First-principles data

* monoclinic MoO<sub>2</sub> [P2<sub>1</sub>/c]: optB88-vdW m<sub>spin</sub>(Mo) 0.00 Bohr magnetons
* double perovskite Ca<sub>2</sub>AlNbO<sub>6</sub>: r2SCAN+D3 low-frequency dielectric constant 22.5; vs experiment: static permittivity 30 (dielectric resonator)
* wurtzite CdSe [P63mc]: HSE06+D3 theoretical minimum direct band gap 1.64 eV; vs experiment: band gap 1.7 eV (hexagonal)
* triclinic CuWO4 [P-1]: revPBE (remark: it relaxed far from the starting structure) theoretical minimum direct band gap 0.81 eV
* tetragonal Ba<sub>3</sub>InS<sub>4</sub>Cl [I4/mcm], on the r2SCAN+rVV10 structure: G0W0@HSE06 theoretical minimum direct band gap 4.87 eV
* trigonal Cs<sub>3</sub>Sb<sub>2</sub>Br<sub>9</sub> [P-3m1]: HSE06, corrected for spin-orbit coupling E<sub>f</sub> -1.28 eV atom⁻¹
* marcasite-type OsP<sub>2</sub>: BLYP theoretical energy band gap 0.67 eV; vs experiment: optical gap 1.2 eV (ceramic, 298 K, approximate, sintered sample, diffuse reflectance)
* spinel MnCr2S4 [Fd-3m]: DFT (PBE) E<sub>f</sub> -0.72 eV atom⁻¹
* orthorhombic LaNi [Cmcm]: AM05 a 3.782 angstrom, lattice parameter b 10.678 angstrom, c-axis length 4.306 angstrom; vs experiment: a = 3.907, b = 10.81, c = 4.396 Å (on the paper's own axes)
* orthorhombic Rb<sub>3</sub>Ti<sub>3</sub>O(PO<sub>4</sub>)<sub>3</sub>(P<sub>2</sub>O<sub>7</sub>) [Pca2<sub>1</sub>]: PBE+D3 E<sub>f</sub> -2.56 eV atom⁻¹
* PbBi2S4 [Pnma]: BLYP (remark: it relaxed far from the starting structure) a 12.996 angstrom, lattice parameter b 4.151 angstrom, c-axis length 15.342 angstrom; vs experiment: a = 11.79, b = 14.59, c = 4.1 Å (orthorhombic galenobismutite, Pnam, Pnam setting, X-ray diffraction, on the paper's own axes)
* ferroelectric NaNO<sub>2</sub>: rVV10 E<sub>f</sub> -0.98 eV atom⁻¹; vs experiment: formation enthalpy -358.7 kJ/mol (298 K)
* tetragonal LiLuF<sub>4</sub>: vdW-DF2 compression modulus 83 GPa; vs experiment: bulk modulus 85 GPa (scheelite, 298 K, Birch-Murnaghan fit, synchrotron powder XRD)
* C54 TiSi<sub>2</sub>: revPBE E<sub>f</sub> -0.53 eV atom⁻¹; vs experiment: formation enthalpy -160 kJ/mol (mass spectrometry)
* phenacite (Be<sub>2</sub>SiO<sub>4</sub>): vdW-DF-cx orientation-averaged shear modulus G 93.8 GPa, Young's modulus of a randomly oriented polycrystal 239 GPa, isotropic Poisson ratio ν 0.272, C<sub>11</sub> 304 GPa, C<sub>12</sub> 130 GPa, C<sub>13</sub> 82.9 GPa; vs experiment: shear modulus 98.9 GPa (isotropic average of measured elastic constants), C11 341.9 GPa (phenacite, single crystal, 298 K), C12 148 GPa (phenacite, single crystal, 298 K), C13 136 GPa
* MAX-phase Ti<sub>2</sub>GeC: r2SCAN+D4 C<sub>33</sub> 320 GPa, C<sub>44</sub> 128 GPa, C<sub>66</sub> 113 GPa